According to HSE06, Hf$_2$ZnAl in P4/mmm (remark: doubtful: it includes the strain energy of another functional's geometry) has a formation enthalpy of -0.2 eV/atom. According to OFR2, Ni$_4$ZnGaN$_2$ in P$\bar{6}$m2 (remark: doubtful: it includes the strain energy of another functional's geometry) has a formation enthalpy of 0.1 eV/atom. According to MS1, Mg2ScNi9 in R-3m (remark: doubtful: it includes the strain energy of another functional's geometry) has a formation enthalpy of -0.2 eV/atom. According to BEEF-vdW, Ca2Hf2Ni11Pd in I4/mmm (remark: doubtful: it includes the strain energy of another functional's geometry) has a formation enthalpy of -0.2 eV/atom. According to r²SCAN, Mg2Zn3SeSTe3 in C2221 has a formation enthalpy of -0.8 eV/atom. At the OFR2 level, Os4O5 in Cmcm (remark: doubtful: it includes the strain energy of another functional's geometry) shows a formation enthalpy of -0.2 eV/atom. According to r²SCAN, VFe2Pt2 in C2/m (remark: doubtful: it includes the strain energy of another functional's geometry) has a formation enthalpy of -0.3 eV/atom. According to r2SCAN+rVV10, Au$_3$Ag$_6$Sn$_2$Bi in P3m1 has a formation enthalpy of 0.1 eV/atom. At the LDA level, URhSn in P$\bar{6}$2m (remark: doubtful: it includes the strain energy of another functional's geometry) shows a formation enthalpy of -0.3 eV/atom. According to r²SCAN, Ti$_3$Cr$_5$ in Im$\bar{3}$m (remark: doubtful) has a formation enthalpy of 0.1 eV/atom. According to LDA, L21 MnRu$_2$Sb has a formation enthalpy of 0.0 eV/atom. At the PET-OMat-S (machine-learned potential) level, Ti$_2$VAu in P4/mmm shows a formation enthalpy of -0.3 eV/atom. According to LDA, Ta$_2$W$_2$Ru in I4/mmm has a formation enthalpy of -0.2 eV/atom. At the PBEsol level, L12 TiPd3 in Pm-3m shows a formation enthalpy of -0.7 eV/atom. As measured, TiPd3 (P63/mmc) has a formation enthalpy of -260 kJ/mol. At the vdW-DF2 level, SrAgPb in P$\bar{6}$2m shows a formation enthalpy of -0.4 eV/atom. At the r²SCAN level, In6BSb7 in R3 shows a formation enthalpy of -0.1 eV/atom. According to WC, Ni$_5$GeSi in P4/mmm (remark: doubtful: it includes the strain energy of another functional's geometry) has a formation enthalpy of -0.4 eV/atom. At the r2SCAN-L level, LiAg2BiCl6 in R3 (remark: doubtful: it includes the strain energy of another functional's geometry) shows a formation enthalpy of -1.1 eV/atom. At the GAM level, CdZn$_4$SSe$_4$ in I$\bar{4}$m2 shows a formation enthalpy of -0.5 eV/atom. At the PET-OMAD-S (machine-learned potential) level, In$_3$Ga$_5$As$_8$ in R3m (R3m ordering, 25% unlike pairs) shows a formation enthalpy of -0.2 eV/atom. According to PBEsol, BaZnGa2Ge in I-4m2 has a formation enthalpy of -0.4 eV/atom. At the OFR2 level, Zr$_4$PtCu in I422 shows a formation enthalpy of -0.5 eV/atom. At the LDA level, Ti$_5$In$_{11}$ in P4mm (remark: doubtful: it includes the strain energy of another functional's geometry) shows a formation enthalpy of -0.2 eV/atom. According to PBEsol, Sr$_4$Pd$_2$Au in R3m (R3m ordering, 75% unlike pairs) has a formation enthalpy of -0.5 eV/atom. At the SevenNet-0 (machine-learned potential) level, CsK$_3$S$_2$ in P$\bar{4}$m2 shows a formation enthalpy of -1.0 eV/atom. According to SCAN, CuPdCo2O4 in P2/m (remark: doubtful: it includes the strain energy of another functional's geometry) has a formation enthalpy of -1.2 eV/atom. According to rVV10, C$_{28}$F$_{14}$O$_6$ in P2$_1$/c has a formation enthalpy of -0.7 eV/atom. According to r2SCAN+rVV10, Zr$_3$IrCoNiAl$_3$ in P$\bar{6}$2c (remark: doubtful: it includes the strain energy of another functional's geometry) has a formation enthalpy of -0.8 eV/atom. At the PBEsol level, Ru$_6$Rh$_6$CuNi$_3$ in Fmm2 shows a formation enthalpy of 0.1 eV/atom. At the r²SCAN level, C$_{12}$H$_{14}$N$_4$O$_6$Zn in P$\bar{1}$ (remark: doubtful: it includes the strain energy of another functional's geometry) shows a formation enthalpy of -0.5 eV/atom. According to RPA@r2SCAN, cubic perovskite LaNiO$_3$ has a formation enthalpy of -2.3 eV/atom. According to LDA, HgCoS$_2$ in R$\bar{3}$m has a formation enthalpy of -0.5 eV/atom.